Within PET-OMAD-S (machine-learned potential), Ag₃Te₄V [P-43m] is found to have a volume of 31.9 Å³/atom.
Al₃In₃P₂Sb₄ [P3m1] was studied in optB88-vdW, where its volume equals 29.7 Å³/atom.
wurtzite indium arsenide [P6₃mc] (ε_[0001] = -0.8%, uniaxial) was studied in SCAN0, where its volume equals 27.5 Å³/atom. Measurements on unstrained InAs (F-43m) find a volume of 27.79 Å³/atom (diffraction).
Within r2SCAN+rVV10, HfS₆Sn₂ [R-3] is found to have a volume of 23.0 Å³/atom.
BiSSbTe₂ [P2/m] was studied in r2SCAN+D3(BJ), where its volume equals 30.9 Å³/atom.
Cs₂Na₂SeTe [P4mm] was studied in DFT (PBEsol), where its volume equals 35.8 Å³/atom.
Within r2SCAN+D3(BJ), Au₂C₂N₂OS [Pm] is found to have a volume of 17.6 Å³/atom.
NaPTe₂Zr₂ [R-3m] was studied in DFT-LDA, where its volume equals 23.0 Å³/atom.
Within r2SCAN meta-GGA, InSbSn [P6₃mc] (ε_[0001] = +1.2%, uniaxial) is found to have a volume of 30.1 Å³/atom.
Within rVV10, CTe [P213] is found to have a volume of 21.1 Å³/atom.
Within PET-OMat-S (machine-learned potential), CdHgSe₂Te₂Zn₂ [Cm] is found to have a volume of 29.9 Å³/atom.
Within PET-OMAD-S (machine-learned potential), Ga₂SiSnSr₃ [Imm2] is found to have a volume of 28.0 Å³/atom.